[HSE06] cubic Mg₂Ge: calculated widest gap in the density of states around EF = 0.528 eV, calculated E_LUMO − E_HOMO = 0.528 eV; vs experimental value: band gap = 0.54 eV (polycrystal)
[HSE06] KRuPb₂O₆ [P2₁/c, no. 14], (010) surface plane, 12.5 Å film (remark: doubtful): workfunction = 5.46 eV
[r2SCAN] NaCl-type InSe: mean density of states in a window of roughly ±0.4 eV centred on EF = 0.411 states/eV per atom
[PBEsol+D3(BJ)] Zn₃S₂Te [R3m, no. 160], neutral O at an interstitial site (Oᵢ), 24-atom cell, from the pure elements (remark: doubtful: it includes the strain energy of another functional's geometry): energy of formation = -0.55 eV
[rVV10] WVS₄ [P3̄m1, no. 164]: mean density of states in a window of roughly ±0.4 eV centred on EF = 0.246 states/eV per atom, near-EF spin polarization = -35.54 %, maximum atom-resolved spin moment = 0.780 Bohr magnetons
[v2-sregTM] Zr₂Al₃, (110)-oriented film, about 9 Å thick ({210} on the underlying cubic axes), with Sn for the outermost Al: workfunction = 3.76 eV
[RPA@r2SCAN] Sn₂SiTe₃S [Cm, no. 8]: formation energy per atom = -0.21 eV atom⁻¹
[HSE06] CdZn4Se4Te [R3m]: calculated Eg = 0.66 eV
[TM] M'-YTaO4 [P2/c], Ag substituting for Ta, 1 in 4 (remark: doubtful: it includes the strain energy of another functional's geometry): ΔE_sub = 12.64 eV
[PET-OMat-S (machine-learned potential)] MgSc₃Ni₂ [P4/mmm, no. 123]: formation energy per atom = -0.36 eV atom⁻¹
[r2SCAN] HfTi₂Te₆, Al on the Ti site (Al_Ti) in a sheet, 1 in 8: workfunction = 5.12 eV
[HSE06] Ca3SiO [Imma], Ta substituting for Ca (10-fold site), 1 in 18: calculated E_LUMO − E_HOMO = 0.000 eV, total spin moment per cell = 3 Bohr magnetons, maximum atom-resolved spin moment = 1.262 Bohr magnetons
[PBEsol] α-Mg₂C₃, (100) surface plane, 15.8 Å film: E_vac − E_VBM = 4.87 eV
[LDA] wurtzite InSb [P63mc]: calculated Eg = 0.00 eV; vs experimental value: InSb (zincblende, F-43m): band gap = 0.18 eV (298 K)
[HISS] Ir₂ZnAl, (110)-oriented film, about 13 Å thick: workfunction = 4.95 eV
[vdW-DF-C09] BaPtBi₃ [Pmn2₁, no. 31] (remark: doubtful: it includes the strain energy of another functional's geometry): formation energy per atom = -0.49 eV atom⁻¹